DFT results

Cu5ZnAl4 (P4/mmm) was studied in r2SCAN, where its formation enthalpy equals -0.18 eV per atom. Ba2Ta2TeO10 (#61) was studied in r2SCAN, where its formation enthalpy equals -2.77 eV per atom. CsNpTeSe (#160) was studied in r²SCAN+rVV10, where its formation enthalpy equals -1.59 eV per atom. Cu2RhGe (Fmmm) was studied in r2SCAN, where its formation enthalpy equals -0.17 eV per atom. Within r2SCAN, Sr3P2S8 (#164) is found to have a formation enthalpy of -1.37 eV per atom. Within r2SCAN, NpTa2N4 (#63) is found to have a formation enthalpy of -1.47 eV per atom. Cu3ZnAl2 (#74) was studied in r2SCAN, where its formation enthalpy equals -0.19 eV per atom. Within r2SCAN, CaZn5Al2 (Immm) is found to have a formation enthalpy of -0.17 eV per atom. Zr5BiAs2 (#140) was studied in r2SCAN, where its formation enthalpy equals -0.94 eV per atom. Mg5PdPb (#123) was studied in r2SCAN, where its formation enthalpy equals -0.31 eV per atom. Within r2SCAN, Hf2SnP (#194) is found to have a formation enthalpy of -0.89 eV per atom. MgPt2Ga2 (Pmmn) was studied in r2SCAN, where its formation enthalpy equals -0.73 eV per atom. Ni5Pt6As (Immm) was studied in r2SCAN, where its formation enthalpy equals -0.11 eV per atom. Within r2SCAN, BaCu2Sn2 (#12) is found to have a formation enthalpy of -0.38 eV per atom. La2CeAu2Zn2Si4 (#71) was studied in r2SCAN, where its formation enthalpy equals -0.76 eV per atom. Within r2SCAN, SrCaCuGeSi2 (#69) is found to have a formation enthalpy of -0.56 eV per atom. MnTe (#11) was studied in r²SCAN+rVV10, where its formation enthalpy equals -0.51 eV per atom. Experimentally, MnTe (P63/mmc) has a formation enthalpy of -109 kJ/mol (at 298 K, from electromotive forces at 300–450 K). Within r2SCAN, SrCuAs (#109) is found to have a formation enthalpy of -0.89 eV per atom. Within r2SCAN, CuPd2Te2 (#72) is found to have a formation enthalpy of -0.21 eV per atom. CsK2AgS2 (Pnnm) was studied in r²SCAN+rVV10, where its formation enthalpy equals -1.05 eV per atom. Sr2InVO6 (Fm-3m) was studied in r2SCAN, where its formation enthalpy equals -2.69 eV per atom. LaPrO2Br2 (P4mm) was studied in r²SCAN+rVV10, where its formation enthalpy equals -3.26 eV per atom. Within r2SCAN, AgNpTiS4 (#74) is found to have a formation enthalpy of -1.43 eV per atom. C6H22B10Ge2 (#13) was studied in r²SCAN+rVV10, where its formation enthalpy equals -0.11 eV per atom. Within r²SCAN+rVV10, C16H11CdIN2O (P-1) is found to have a formation enthalpy of -0.07 eV per atom. SrCu2Ga5 (#71) was studied in r2SCAN, where its formation enthalpy equals -0.30 eV per atom. Within r²SCAN+rVV10, Tl3Bi2ScS6 (#12) is found to have a formation enthalpy of -0.87 eV per atom. Ta3Te4Se2 (#12) was studied in r²SCAN+rVV10, where its formation enthalpy equals -0.59 eV per atom. Within r2SCAN, Ba20Ga5Rh7O44 (#6) is found to have a formation enthalpy of -2.27 eV per atom. GaS2BrO8 (#12) was studied in r2SCAN, where its formation enthalpy equals -1.27 eV per atom. Within r2SCAN, BaHg(SeO3)2 (#148) is found to have a formation enthalpy of -1.33 eV per atom. Ba2HoTaO6 (#225) was studied in r2SCAN, where its formation enthalpy equals -3.50 eV per atom.